DFT results

BSi2Bi in I-42d by DFT-PBEsol => volume 19.1 Å³/atom
Ta2TiNb3 in R-3m by DFT-PBEsol => volume 17.7 Å³/atom
tiemannite (HgSe), [111] axis strained uniaxially by -1% by DFT-PBEsol => volume 28.9 Å³/atom; vs experiment: unstrained HgSe (F-43m): volume = 28.07 Å³/atom (diffraction)
BaRaCaWO6 in F-43m by DFT-r2SCAN => volume 15.1 Å³/atom
RbAlSi in P-6m2 by PET-MAD-S 1.6 (machine-learned potential) => volume 30.1 Å³/atom
Al2SnTe in I-42d by GAM => volume 32.4 Å³/atom
Pb3ZnSTe2Se in Pm, [001] axis strained uniaxially by -2.4% by DFT-PBEsol => volume 29.3 Å³/atom
RuPdNi2 in P4/mmm by r²SCAN-L (remark: doubtful: a missing or small moment may come from starting with too little spin, or none) => volume 12.6 Å³/atom
BiSeI in P63mc by PET-OMAD-S+D3(BJ) (machine-learned potential) => volume 31.2 Å³/atom; vs experiment: BiSeI (Pnma): volume = 32.34 Å³/atom (293 K, diffraction)
GaAl3N4 in P-43m, -0.75% biaxial strain parallel to (111) by PET-OMAD-S+D3(BJ) (machine-learned potential) => volume 10.4 Å³/atom
AuSnBi in F-43m by DFT (LDA) => volume 25.9 Å³/atom
InGa3P2As2 in P3m1 by DFT (LDA) => volume 22.2 Å³/atom
Ti2CoPtNi2Zn2 in C222 by DFT-PBEsol => volume 12.6 Å³/atom
Zr2CO in R-3m, P = 2 GPa by DFT-PBEsol => volume 12.2 Å³/atom
Zn2SiO4 in Cmc21 by DFT-PBEsol => volume 9.0 Å³/atom; vs experiment: Zn2SiO4 (R-3): volume = 12.52 Å³/atom (diffraction)
Pt6InSi in P4/mmm by DFT-PBEsol => volume 15.1 Å³/atom
defect chalcopyrite MnGa2S4, -1.5% biaxial strain parallel to (001) by DFT-r2SCAN => volume 21.6 Å³/atom; vs experiment: unstrained MnGa2S4 (C2/c): volume = 20.77 Å³/atom (diffraction)
SrIn2Ag3 in P6/mmm by DFT-PBEsol => volume 22.7 Å³/atom
hexagonal Pd2Ge in P-62m by MS-B86bl => volume 14.8 Å³/atom
AlBP2 in Pmn21 by DFT-r2SCAN => volume 15.8 Å³/atom
Be2Zn2TeSe3 in Pm, +1% biaxial strain parallel to (100) by optB88-vdW => volume 22.0 Å³/atom
BaZnOTe in P3m1 by DFT-r2SCAN => volume 25.7 Å³/atom
InSe in Pnnm by DFT-PBEsol (remark: doubtful: it relaxed to a cell whose proportions differ from the given one's by over 8%) => volume 25.5 Å³/atom
LaZnAsO in R-3m by DFT-PBEsol => volume 18.9 Å³/atom